formula	space group	measured	theory	αc (300 K, MLIP) [ppm/K]
Zr4O	No. 64	-	a learned potential, quasi-harmonic to first order, on a structure that the potential relaxed and DFT didn't	8.8
ZnSiN2	I-42d	-	a learned potential, quasi-harmonic to first order, on a structure that the potential relaxed and DFT didn't	0.4
chrysoberyl (BeAl2O4)	-	linear thermal expansion coefficient = 7.4 10⁻⁶/K (along c, 298 to 963 K, high-temperature X-ray diffraction)	a learned potential, quasi-harmonic to first order, on a structure that the potential relaxed and DFT didn't	4.7
Ge5Si3O16	No. 65	-	a learned potential, quasi-harmonic to first order, on a structure that the potential relaxed and DFT didn't	1.9
KSrGeNbO6	No. 216	-	a learned potential, quasi-harmonic to first order, on a structure that the potential relaxed and DFT didn't	7.4
orthorhombic BeSiN2	-	-	a learned potential, quasi-harmonic to first order, on a structure that the potential relaxed and DFT didn't	3.0
β-Ge3N4	P63/m	-	a learned potential, quasi-harmonic to first order, on a structure that the potential relaxed and DFT didn't	1.9